Computed values

Q: What does PBE give for FePtSb (P$\bar{6}$2m) (at 4 gigapascals)?
A: The change in volume is -3.236 %.

Q: What does SevenNet-l3i5 (machine-learned potential) give for SrPbTi2O6 (Pmm2)?
A: The lowest optical phonon at the zone centre (negative if imaginary) is 66.90 cm⁻¹.

Task: estimate the LDA result for BaLiTeF (P4/nmm).
Answer: elastic constant C13 34.09 GPa, elastic constant C33 46.64 GPa, elastic constant C44 33.72 GPa, Poisson's ratio (Hill average) 0.262, longitudinal speed of sound in a polycrystal 3.779 km/s and transverse speed of sound in a polycrystal 2.146 km/s

Q: What does r2SCAN give for stannite-type Cu$_2$ZnGeTe$_4$ (+1.5% [001] uniaxial strain)?
A: The energy relative to the unstrained cell is 0.934 meV/atom and the uniaxial stress, positive in tension is 0.719 GPa.

When unstrained Cs3Sb (DO3, Fm-3m) is measured, the band gap is 1.6 eV.
Q: What does HSE06@PBE give for cubic Cs$_3$Sb (-3% [110] uniaxial strain)?
A: The calculated band gap is 1.15 eV.

Task: estimate the WC result for ScIn$_3$O$_6$ (R$\bar{3}$).
Answer: calculated band gap 1.78 eV

Q: What does PBEsol give for InSn2NbO6 (P4/mmm) (on the lattice of InPb2NbO6)?
A: The mean distance to the nearest neighbour is 2.149 Å and the mean distance from the Sn site to its 12 nearest neighbours is 2.907 Å.

Q: What does B3LYP give for SnZn3O4 (C2/m)?
A: The calculated band gap is 1.95 eV.

Q: What does PBEsol give for PbZn5SeTe5 (P3m1)?
A: The calculated band gap is 0.18 eV.

Q: What does optB88-vdW give for Hf$_2$Zr$_2$CN$_3$ (R$\bar{3}$m)?
A: The density of states within about 0.2 eV of the Fermi level is 0.294 states/eV per atom.

Q: What does PBEsol give for KPbAs (P4$_2$/mmc)?
A: The lowest optical phonon at the zone centre (negative if imaginary) is -118.1 cm⁻¹.

Q: What does PBEsol give for ordered Hf$_{0.5}$Zr$_{0.5}$SnSe$_4$ (C2) (-3% equibiaxial strain in (010))?
A: The calculated band gap is 0.73 eV.

As measured, Mg3Ru2 (P4132) has a = 6.935 Å (293 K, diffraction).
Task: estimate the PBE result for Mg$_3$Ru$_2$ (P4$_1$32).
Answer: lattice constant a 6.951 Å, density 5.440 g/cm³, mean distance to the nearest neighbour 2.712 Å, shortest distance from Ru to its first shell of neighbours 2.553 Å and longest distance from Ru to its first shell of neighbours 2.974 Å

Q: What does PBE give for CdZnIn4O8 (F-43m) (-1% biaxial strain in the (110) plane)?
A: The calculated smallest direct gap is 1.240 eV.

Task: estimate the PBEsol result for TiIn$_3$O$_6$ (R3) (uniaxially strained by +3.6% along [11$\bar{2}$0], zero transverse strain).
Answer: calculated band gap 0.00 eV

In the lab, Ta2C (P-3m1) shows a formation enthalpy of -200 kJ/mol, or -0.692 eV per atom (give or take 0.033, derived from data at 1,740 to 1,900 K, at 298 K, from equilibrium pressures of CO).
Task: estimate the PET-MAD-S 1.6 (machine-learned potential) result for alpha-Ta2C (P-3m1).
Answer: energy of formation -0.72 eV/atom